DFT results

When Zr2WO7 (I4/mcm) is calculated with r²SCAN+rVV10, the net magnetization is 0.00 μB/atom. We ran r²SCAN+rVV10 on Sn2SbO6 (P-1) and found that its calculated energy band gap is 1.23 eV. We ran r²SCAN+U on CaMnTiN3 (C2/m) and found that its largest local moment is 3.16 μB, its magnetization is 0.00 T and its energy advantage of parallel spin alignment over the best alternative arrangement is -120 meV per magnetic atom. We ran DFT-r2SCAN on CaMn2GeN4 (Pc) and found that its calculated smallest direct gap is 0.56 eV. When Ru3B4 (Immm) is calculated with DFT-r2SCAN, the bulk modulus B0 is 316 GPa. We ran DFT-r2SCAN on Sr4O3 (R-3m) and found that its V/N is 21.2 Å3/atom. We ran DFT-r2SCAN on Lu3GaC (Pm-3m) and found that its shear elastic modulus is 83.6 GPa and its Young's modulus is 194 GPa. We ran r²SCAN+rVV10 on Cr9Te (P4/mmm) and found that its V/N is 14.9 Å3/atom. When HgCdSi2P4 (I-4) is calculated with DFT-HSE06, the V/N is 21.2 Å3/atom. We ran DFT-r2SCAN on Ga27As25N2 (P1) and found that its calculated energy band gap is 0.47 eV. When Ga2GeO5 (Pnnm) is calculated with DFT-r2SCAN, the V/N is 12.2 Å3/atom. We ran DFT-r2SCAN on V3Fe5Zn2 (Cm) and found that its ΔHf is -0.06 eV/atom. We ran DFT-r2SCAN on ScHfSi (Fmmm) and found that its ΔHf is -0.64 eV/atom. When CuHfSnO5 (P21) is calculated with r²SCAN+rVV10, the volumetric mass density is 7.80 g cm⁻³ and the energy relative to competing phases is 75 meV atom⁻¹. We ran DFT-r2SCAN on CaGaSb2 (Pmc21) and found that its V/N is 29.5 Å3/atom. We ran r²SCAN+rVV10 on TiCu3P2 (P-3m1) and found that its volumetric mass density is 6.37 g cm⁻³, its energy relative to competing phases is 200 meV atom⁻¹, its cohesive energy Ec is 4.37 eV/atom and its N(EF) is 0.13 per eV per atom. When Ca4HfAs4 (R3) is calculated with DFT-r2SCAN, the volumetric mass density is 4.77 g cm⁻³, the energy relative to competing phases is 105 meV atom⁻¹ and the cohesive energy Ec is 4.17 eV/atom. We ran r²SCAN+U on Ba3Mn2IrO9 (R-3m) and found that its largest local moment is 2.63 μB and its magnetization is 0.00 T. When ordered GaAs0.6P0.4 (C2) is calculated with DFT-HSE06, the net magnetization is 0.00 μB/atom. When MnSn3 (P-1) is calculated with PBEsol+DMFT at 600 K with a fixed double counting, the magnetic-ion contribution to the states at the poorer edge of the DMFT gap (0 if there is no gap or a wide band sets it) is 0.00 %. When a (221) slab of Mn5FeIr3 (Cmcm) is calculated with DFT-r2SCAN, the vacuum work function is 4.46 eV. We ran DFT-r2SCAN on Mg4Nb2O9 (P-3c1) and found that its volumetric mass density is 4.39 g cm⁻³, its energy relative to competing phases is -16 meV atom⁻¹ and its cohesive energy Ec is 6.02 eV/atom. We ran r²SCAN+rVV10 on AgCrVSe4 (P4122) and found that its V/N is 21.4 Å3/atom. We ran DFT-r2SCAN on a (012) slab of MnPdPt (Pnma) and found that its vacuum work function is 4.67 eV. When NaBaTi4VTcO14 (R3) is calculated with r²SCAN+U, the volumetric mass density is 4.83 g cm⁻³. When a (102) slab of Sc4As3 (Pnma) is calculated with r²SCAN+rVV10, the E_surf is 1.34 J/m². When Mg2HfV (P4/m) is calculated with DFT-r2SCAN, the ΔHf is 0.10 eV/atom. When AlMo3N5 (Cmc21) is calculated with DFT-r2SCAN, the volumetric mass density is 6.98 g cm⁻³, the energy relative to competing phases is 42 meV atom⁻¹ and the cohesive energy Ec is 5.69 eV/atom. We ran r²SCAN+U on ludwigite Ni5SnO4(BO3)2 and found that its largest local moment is 1.70 μB, its magnetization is 0.00 T and its energy advantage of parallel spin alignment over the best alternative arrangement is -16 meV per magnetic atom. We ran r²SCAN+U on Na2MnP5O15 (P21/m) and found that its V/N is 13.0 Å3/atom. Experiment gives it a volume of 12.99 Å³/atom (diffraction). When Cu2CoScO5 (Pc) is calculated with r²SCAN+U, the V/N is 10.8 Å3/atom. When yttrium disulfide (P21/c) is calculated with GW (G₀W₀@r²SCAN), the calculated energy band gap is 3.69 eV.